Simulation summary

alpha-Ga4GeO8 was studied in PBE, where its hole mass (harmonic mean over directions) equals 3.210 m_e.
TiSnS4 (space group Imma, No. 74) was studied in PBE, where its energy of formation equals -0.76 eV/atom.
Within r²SCAN, CaF2 (space group Pnma) (-3% uniaxial strain along [010], other dimensions held) is found to have a mean electron mass of 1.19 m_e.
Within PBEsol, Pd2Ni2AuIn5 (space group Pm, No. 6) (+2% biaxial strain in the (001) plane) is found to have a longest distance from Ni to its first shell of neighbours of 3.095 Å and a strain normal to the (001) plane of -2.211 %.
Within rev-vdW-DF2, MnNiP2S6 (space group C2, No. 5) is found to have a lattice constant a of 5.884 Å, a lattice constant b of 10.20 Å, a lattice constant c of 6.614 Å, a density of 3.220 g/cm³, a mean distance to the nearest neighbour of 2.135 Å and a β of the conventional cell of 107.0 °.
In the lab, PbTiO3 (P4mm) at ambient pressure shows a volume of 12.63 Å³/atom (diffraction). cubic PbTiO3 (space group Pm-3m) (at 4 GPa) was studied in PBEsol, where its volume equals 11.8 Å³/atom.
In the lab, unstrained Ga0.25Al0.75As (alloy, F-43m) shows a smallest direct gap of 2.42 eV (300 K, Schottky barrier photoresponse). Within PBEsol, GaAl3As4 (space group Amm2) (+3% uniaxial strain along [100], other dimensions held) is found to have a theoretical smallest direct gap of 0.782 eV.
Within PBE, HgZnSe2 (space group P3m1) is found to have a volume of 27.0 Å³/atom.